crystal & symmetry & case & method & remark & result & experiment \\
\hline
ThOSe & P4/nmm & - & r2SCAN meta-GGA & - & average volume per atom 19.2 Å³/atom & volume = 19.10 Å³/atom (diffraction) \\
BiSb$_{3}$Se$_{2}$Te$_{4}$ & Cm & sheet, 2 layers thick & PBEsol+D3(BJ) & - & conduction-band effective mass 0.08 m_0 & - \\
rhombohedral Sr2LaRuO6 & R-3 & - & MACE-MPA-0 (machine-learned potential) & - & average volume per atom 15.1 Å³/atom & - \\
α-SnSe & - & sheet, 3 layers thick & RPBE+SOC & - & VBM depth below vacuum 4.24 eV & SnSe (orthorhombic (GeS-type, Pnma)): ionisation energy = 4.92 eV ((100) face, XPS secondary cut-off) \\
Sb4Te3Se3 & Cm & (010) surface, 4.1 Å film & DFT-LDA & - & VBM depth below vacuum 5.00 eV & - \\
AuAgIn & F$\bar{4}$3m & neutral antisite Au on the Ag sublattice, 24-atom simulation cell & DFT (PBEsol) & doubtful & density of states within about 0.4 eV of the Fermi energy 0.363 states/eV per atom & - \\
SrHfCO & R3m & - & DFT (PBE) & - & computed widest DOS gap near the Fermi level E$_{F}$ 0.965 eV; computed energy gap between occupied and unoccupied states 0.965 eV & - \\
tetradymite-type Sb$_{2}$SeTe$_{2}$ & R$\bar{3}$m & - & PBE+D3(BJ) & - & unit-cell edge length a 4.190 Å; cell parameter along the c axis 29.23 Å & a = 4.188, c = 29.937 Å (302 K, diffraction) \\